| compound | space group | method | remark | top optical phonon [cm⁻¹] | observed |
|---|---|---|---|---|---|
| orthorhombic perovskite ZrBaS3 | - | r²SCAN+rVV10 | without LO-TO splitting | 429 | - |
| AlS2CN | P21/m | DFT (LDA) | without LO-TO splitting | 2169 | - |
| TaO3CN | P21 | DFT-r2SCAN | without LO-TO splitting | 2367 | - |
| Sc2O3 | R-3c | r²SCAN+D4 | without LO-TO splitting | 656 | Sc2O3 (Ia-3): highest zone-centre phonon 669 cm⁻¹ (powder, Raman) |
| calcite-type ScBO3 | R-3c | DFT-r2SCAN | without LO-TO splitting | 1235 | - |
| ScMoO4 | C2/m | r²SCAN+rVV10 | without LO-TO splitting | 841 | - |
| lead lanthanum sulfide PbLa2S4 | Cc | r²SCAN+rVV10 | without LO-TO splitting | 276 | - |
| BiBO3 | R3 | DFT-HSE06 | without LO-TO splitting | 1225 | - |